{"compound": "Al₆Eu₂LaGe₆", "space_group": "P-31m, #162", "method": "PBEsol", "cell parameter a [Å]": 7.330, "unit-cell edge length c [Å]": 6.954, "mass density [g cm⁻³]": 5.340, "mean nearest-neighbor separation [Å]": 2.640}
{"compound": "TiCdRb₂O₄", "space_group": "I-4, #82", "method": "AM05", "remark": "doubtful", "harmonic mean of the directional hole effective masses [m_0]": 3.703}
{"compound": "PbHgSrBa", "space_group": "F-43m, #216", "method": "PBEsol", "ΔHf [eV/atom]": -0.63}
{"compound": "AlGa₄InN₆", "space_group": "P3, #143", "system": "under uniaxial strain of -1% in the [0001] direction", "method": "r²SCAN", "volume [A^3/atom]": 11.8}
{"compound": "Na2PbI4", "space_group": "Imma", "system": "Imma order with 62% unlike pairs", "method": "PET-OMat-S (machine-learned potential)", "volume [A^3/atom]": 39.8}
{"compound": "Ti2CrAg", "space_group": "P4/mmm", "system": "on the lattice of Zr2CrAg", "method": "r²SCAN", "remark": "doubtful", "mean Fermi velocity ⟨vF⟩ [10⁵ m/s]": 2.525}
{"compound": "Sr2AgSb", "space_group": "Fm-3m", "method": "PET-OMat-S (machine-learned potential)", "modulus of rigidity (Hill average) [GPa]": 20.32, "Young's modulus (Voigt–Reuss–Hill average) [GPa]": 50.39, "C11 [GPa]": 65.16, "C12 [GPa]": 15.91, "C44 [GPa]": 17.86, "Voigt-Reuss-Hill Poisson ratio ν_VRH": 0.240}
{"compound": "TiPtAl2", "space_group": "P21/m", "method": "LDA", "average DOS within approximately ±0.2 eV of the Fermi level [states/eV per atom]": 0.552}
{"compound": "H8N2ClF", "space_group": "F-43m", "method": "r²SCAN", "harmonic mean of the directional hole effective masses [m_0]": 1.875}
{"compound": "Pb₇S₂Se₂Te₃", "space_group": "C2/m, #12", "method": "r²SCAN", "cell parameter a [Å]": 19.46, "lattice constant b [Å]": 4.423, "unit-cell edge length c [Å]": 10.83, "mass density [g cm⁻³]": 7.887, "mean nearest-neighbor separation [Å]": 3.056, "conventional unit cell angle β [deg]": 111.8}
{"compound": "Ge₃Sn₂SeTe₄", "space_group": "Imm2, #44", "method": "SOGGA", "volume [A^3/atom]": 26.7}
{"compound": "IrLi₄O₄", "space_group": "I4/m, #87", "method": "HSE06", "remark": "not the ground state; without LO-TO splitting", "top zone-centre optical mode [cm-1]": 755}
{"compound": "ZnMn₈", "space_group": "I4/mmm, #139", "method": "PBEsol", "remark": "doubtful", "average DOS within approximately ±0.2 eV of the Fermi level [states/eV per atom]": 1.464, "largest on-site spin moment [μ_B]": 1.351}
{"compound": "CdZnCa₂Ba₂", "space_group": "Amm2, #38", "method": "PET-OMat-S (machine-learned potential)", "remark": "without LO-TO splitting", "top zone-centre optical mode [cm-1]": 154}
{"compound": "Ni₃PtCo₂Fe₄", "space_group": "Amm2, #38", "method": "r²SCAN", "computed electronic band gap [eV]": 0.00}
{"compound": "FeLiBr₂I₂", "space_group": "C2, #5", "system": "under biaxial strain of -1.5% in the (001) plane", "method": "SevenNet-0 (machine-learned potential)", "energy relative to the unstrained structure [meV per atom]": 0.800, "avg. in-plane stress (+ = tension) [GPa]": -0.221}
{"compound": "Al₂GaSb₃", "space_group": "P6₃mc, #186", "method": "HSE06", "computed lowest direct band-gap energy E_dir [eV]": 1.101}
{"compound": "Ru2MoAl7Co", "space_group": "Cm", "method": "PET-OMat-S (machine-learned potential)", "ΔHf [eV/atom]": -0.38}
{"compound": "CuPd₃Mg₄", "space_group": "Pmmm, #47", "method": "HSE06", "average DOS within approximately ±0.4 eV of the Fermi level [states/eV per atom]": 0.296}
{"compound": "C₇H₁₃Cl₂N", "space_group": "P2₁2₁2₁, #19", "method": "HSE06+D3(BJ)", "volume [A^3/atom]": 9.3, "expt.": "volume 9.96 Å³/atom (293 K, diffraction)"}
{"compound": "Al₃MnSr", "space_group": "Pm-3m, #221", "method": "SevenNet-l3i5 (machine-learned potential)", "volume [A^3/atom]": 20.9}
{"compound": "Fe₃Ta₂Hf", "space_group": "P4/mmm, #123", "method": "MACE-MPA-0 (machine-learned potential)", "ΔHf [eV/atom]": -0.21}
{"compound": "NaCl-type yttrium antimonide", "method": "HSE06", "computed electronic band gap [eV]": 0.00}
{"compound": "ordered Sr₂.₅Ca₀.₅Al₂", "space_group": "P4/mmm, #123", "method": "vdW-DF-cx", "average DOS within approximately ±0.2 eV of the Fermi level [states/eV per atom]": 0.781}